Calculations on B27 titanium monosilicide (-1.5% (010) biaxial strain) with PBE yield a D(E) averaged from about 0.2 eV below to about 0.2 eV above EF of 0.268 states/eV per atom.
Calculations on Zn4SSe2Te (Pm) with GLLB-SC yield a calculated bandgap energy of 1.30 eV.
With PBE, we obtain for tetragonal Cd4SeTe3 (P4/mmm) a C33 of 85.38 GPa, a C44 of 19.02 GPa, a Poisson's ratio (Voigt–Reuss–Hill average) of 0.302, a longitudinal wave speed cL in a polycrystal of 3.418 km/s, a transverse acoustic velocity vT in polycrystalline form of 1.820 km/s and a θD from the mean sound velocity of 199.8 K.
Calculations on tetragonal Ni5PtFeMn (P4/mmm) with vdW-DF-cx yield a D(E) averaged from about 0.2 eV below to about 0.2 eV above EF of 0.825 states/eV per atom, a spin polarization around the Fermi energy of -30.95 % and a largest atomic spin magnetic moment of 3.276 Bohr magnetons.
Calculations on rhombohedral TiCuO2 (R-3m) with PET-OMat-S (machine-learned potential) yield a cell volume per atom of 11.5 Å^3/atom.
Calculations on cubic InAg2Au (Fm-3m) (pressure: 6 GPa) with PBE+D3(BJ) yield a D(E) averaged from about 0.2 eV below to about 0.2 eV above EF of 0.263 states/eV per atom and an average band velocity magnitude at EF of 13.46 10⁵ m/s.
With PBE, we obtain for orthorhombic Ti2ZrPb3O9 (Cmmm) a calculated bandgap energy of 2.11 eV.
Calculations on orthorhombic InAl2N3 (Immm) (constrained to the Sc2InN3 lattice) with HSE03 yield a calculated bandgap energy of 1.98 eV.
Calculations on orthorhombic GeSiO4 (Cmmm) (+1.6% (001) biaxial strain) with GW (G0W0@LDA) yield a calculated minimum direct band gap of 5.226 eV.
Calculations on GeBi2In2Te7 (P-3m1) with rev-vdW-DF2 yield a cell volume per atom of 31.9 Å^3/atom.
With PBE, we obtain for ZnAl6SiN8 (Pm) a static εr of 9.2.
With r²SCAN, we obtain for orthorhombic NbTaRb2O6 (Pmm2) (pressure: 5 GPa) an electron band mass of 0.49 m₀.
Calculations on monoclinic Ti3ZrO8 (Cm) (-3% (010) biaxial strain) with PBEsol yield a longest Ti bond length in the first coordination shell of 2.112 Å and a strain perpendicular to the (010) plane of 2.455 %.
Calculations on cubic Al3Te4 (Fd-3m) with PET-MAD-S 1.6 (machine-learned potential) yield a lowest q = 0 optical phonon frequency ν_opt (minus sign if imaginary) of 63.58 cm^-1.
Calculations on rhombohedral In3Sc3YN7 (R3m) with PET-OMAD-S (machine-learned potential) yield a GH of 106.3 GPa, a Young's modulus (Voigt–Reuss–Hill average) of 266.7 GPa, a C11 of 344.9 GPa, a C12 of 110.0 GPa, a C13 of 95.20 GPa and a C33 of 337.8 GPa.
Calculations on WC-type chromium monocarbide (P-6m2) with MACE-MPA-0 (machine-learned potential) yield a lowest q = 0 optical phonon frequency ν_opt (minus sign if imaginary) of 368.3 cm^-1.
Calculations on rock-salt NaBr (Fm-3m) (at 1.5 GPa) with RPBE yield an electron band mass of 0.34 m₀.
Calculations on an ultrathin sheet of moly disulfide with LDA yield an ionization energy of 6.17 eV.
With WC, we obtain for rhombohedral TaTiC2 (R-3m) a density of states at the Fermi energy of 0.298 states/eV per atom and an average band velocity magnitude at EF of 7.288 10⁵ m/s.
With MACE-MPA-0 (machine-learned potential), we obtain for tetragonal NaTlO (P4/nmm) (remark: doubtful) a formation energy of -0.76 eV/atom.
Calculations on In2AlAs3 (C2221) with r²SCAN yield a hole eff. mass (directional harmonic avg.) of 0.204 m₀.
With PBE, we obtain for cubic Al3ScN4 (P-43m) (constrained to the GaAl3N4 lattice) a mean nearest-neighbour (NN) spacing of 1.906 Å and an average distance from the Sc site to its 4 nearest neighbors of 2.026 Å.
With PET-OMAD-S (machine-learned potential), we obtain for Cd4HgSe2Te3 (Imm2) a lowest q = 0 optical phonon frequency ν_opt (minus sign if imaginary) of 20.97 cm^-1.
Calculations on a sheet of GeSe with HSE06@PBE yield an ionization energy of 4.40 eV.
With GFN1-xTB (tight binding), we obtain for a sheet of WMoSe4 (+3.6% uniaxial strain in its plane, at right angles to a shortest lattice vector) a calculated minimum direct band gap of 1.446 eV.
With SCAN, we obtain for cubic PtNi (Pm-3m) a D(E) averaged from about 0.2 eV below to about 0.2 eV above EF of 1.438 states/eV per atom and an average band velocity magnitude at EF of 3.522 10⁵ m/s.
With PET-OMAD-S+D3(BJ) (machine-learned potential), we obtain for InGaAl2Sb4 (P-4m2) (-2% uniaxial strain along [110]) a cell volume per atom of 29.1 Å^3/atom.
With r²SCAN, we obtain for orthorhombic Ta2CoRbO7 (Pmma) a largest atomic spin magnetic moment of 1.790 Bohr magnetons.
With GFN1-xTB (tight binding), we obtain for orthorhombic SnSi4C5 (Imm2) (-0.5% (001) biaxial strain) (remark: doubtful) a hole eff. mass (directional harmonic avg.) of 0.842 m₀.
Calculations on monoclinic Ge8SSe4Te3 (Pm) (uniaxial strain ε = +3% along [010]) with r²SCAN yield a hole eff. mass (directional harmonic avg.) of 0.274 m₀.
With PBE, we obtain for ScNbO4 (Cmmm) a bulk modulus B0 of 183 GPa.
Experimentally, InP (F-43m) has a volume of 25.03 Å³/atom (diffraction). Calculations on wurtzite indium monophosphide (P6_3mc) with r²SCAN yield a cell volume per atom of 25.7 Å^3/atom.